r²SCAN predicts that TiIr2NbO8 (Cmmm) has a volume of 11.0 Å³/atom.

GGA-PBEsol predicts that CoFeMn2 (No. 123) (uniaxial strain ∥ [001]: -1%) has a volume of 10.8 Å³/atom.

PBE+D3(BJ) gives PtZrS4 (No. 10) (uniaxial strain ∥ [010]: -2%) (remark: doubtful) a hole mass (harmonic mean over directions) of 0.557 m_e.

PET-MAD-S 1.6+D3(BJ) (machine-learned potential) gives InNbC2 (P63mc) (-3% biaxial strain in the (0001) plane) an energy relative to the unstrained cell of 15.67 meV/atom and a mean in-plane stress, positive in tension of -5.751 GPa.

rVV10 gives NiCo3Fe4 (No. 139) (biaxially strained by -1.2% in the (100) plane) a density of states within about 0.2 eV of the Fermi level of 1.074 states/eV per atom, a spin polarisation near the Fermi level of -73.43 % and a largest spin moment on one atom of 2.692 μB.

r²SCAN predicts that pyrite-type RuS2 has a hole mass (harmonic mean over directions) of 0.975 m_e.

GGA-PBEsol gives MoZrN2 (No. 166) a formation energy of -1.14 eV/atom.

PET-OMAD-S (machine-learned potential) gives AuBe5-type Cu5Lu (biaxially strained by +1% in the (001) plane) an energy relative to the unstrained cell of 1.337 meV/atom and a mean in-plane stress, positive in tension of 1.563 GPa.

LDA predicts that ZnGeO2 (No. 129) has a hole mass (harmonic mean over directions) of 0.909 m_e.

GGA-PBEsol gives NiPtGeSi (No. 6) (biaxially strained by -2% in the (100) plane) a lattice constant a of 5.599 Å, a lattice constant b of 3.404 Å, a lattice constant c of 5.758 Å, a density of 10.73 g/cm³, a mean distance to the nearest neighbour of 2.339 Å and a shortest distance from Pt to its first shell of neighbours of 2.372 Å.

rev-vdW-DF2 gives h-BN (No. 194) (biaxially strained by +2% in the (0001) plane) (remark: doubtful) a hole mass (harmonic mean over directions) of 1.188 m_e.

GGA-PBEsol gives Cu3Co7 (No. 38) (uniaxial strain ∥ [010]: -1%) a longest distance from Co to its first shell of neighbours of 2.563 Å and a mean transverse strain of 0.295 %.

PET-MAD-S 1.6+D3(BJ) (machine-learned potential) predicts that ordered Cd0.5Zn0.5S (No. 156) has a formation energy of -0.92 eV/atom.

LAK predicts that K2AuPCl6 (Fm-3m) has a density of states within about 0.2 eV of the Fermi level of 0.045 states/eV per atom.

r²SCAN gives CoNi (P4/mmm) a density of states within about 0.2 eV of the Fermi level of 0.941 states/eV per atom, a spin polarisation near the Fermi level of -73.64 % and a largest spin moment on one atom of 1.901 μB. Experimentally, CoNi (Fm-3m) has an ordered moment of 1.8 μB (for Co, neutron diffraction).

PET-MAD-S 1.6 (machine-learned potential) gives InSc6N7 (No. 71) (uniaxial strain ∥ [010]: -1.5%) a volume of 11.4 Å³/atom.

PET-OMat-S (machine-learned potential) gives Ba2LaNbO6 (Fm-3m) (on the lattice of Ba2YNbO6) a bulk modulus of 167 GPa.

LDA gives K2Se3 (Cmc21) (-2% biaxial strain in the (010) plane) (remark: without LO-TO splitting) a highest zone-center phonon of 236 cm-1.

rigid-ion Morse (force field) predicts that ZrBaSi3O9 (No. 188) (biaxially strained by -3% in the (0001) plane) has a volume of 14.2 Å³/atom.

rev-vdW-DF2 gives ordered Cd0.25Hg0.5Zn0.25Te (No. 25) (uniaxial strain ∥ [001]: -2.4%) a calculated band gap of 0.00 eV.

HSE06@PBE predicts that InI (No. 63) (at a pressure of 6 GPa) has a calculated band gap of 0.63 eV.

GGA-PBEsol gives GeSiO4 (Pc) (+1% uniaxial strain along [010]) a longest distance from O to its first shell of neighbours of 1.756 Å and a mean transverse strain of -0.086 %.

optB88-vdW gives GeTaCSn (No. 25) a formation energy of 0.58 eV/atom.

MACE-MPA-0 (machine-learned potential) predicts that AlGaS3 (No. 148) has a formation energy of -0.74 eV/atom.

GGA-PBE gives Ga4In2PAs5 (No. 6) (biaxially strained by +0.8% in the (001) plane) a lattice constant a of 7.241 Å, a lattice constant b of 4.175 Å, a lattice constant c of 10.09 Å, a density of 4.976 g/cm³, a mean distance to the nearest neighbour of 2.489 Å and a shortest distance from As to its first shell of neighbours of 2.464 Å.

r²SCAN gives CoNi3Fe3Mn (No. 25) a volume of 11.6 Å³/atom.

SevenNet-0 (machine-learned potential) predicts that ordered In0.25Ga0.25Al0.5N (No. 6) has a volume of 12.2 Å³/atom.

HSE predicts that an ultrathin sheet of SnHfS2Se2 (remark: doubtful) has an ionization potential of 6.61 eV.

Stillinger-Weber (force field) gives Cd2ZnSSe2 (I-4m2) a shear modulus (Hill average) of 33.00 GPa, a Young's modulus (Hill average) of 83.64 GPa, an elastic constant C11 of 113.2 GPa, an elastic constant C12 of 29.85 GPa, an elastic constant C13 of 40.00 GPa and an elastic constant C33 of 93.86 GPa.

GLLB-SC predicts that an ultrathin sheet of GeBi2Te4 (in-plane uniaxial ε = +1.6%, ⊥ shortest lattice translation) has a calculated band gap of 1.60 eV.

GGA-PBE predicts that BaS (No. 194) (initialized in the NiAs-type phase) has a volume of 33.7 Å³/atom. Experiment gives BaS (Fm-3m) a volume of 32.58 Å³/atom (diffraction).

GGA-PBEsol gives Zn6GaAl3O12 (Cm) (+2% biaxial strain in the (001) plane, other dimensions held) a hole mass (harmonic mean over directions) of 1.176 m_e, an energy relative to the unstrained cell of 9.329 meV/atom and a mean in-plane stress, positive in tension of 7.137 GPa.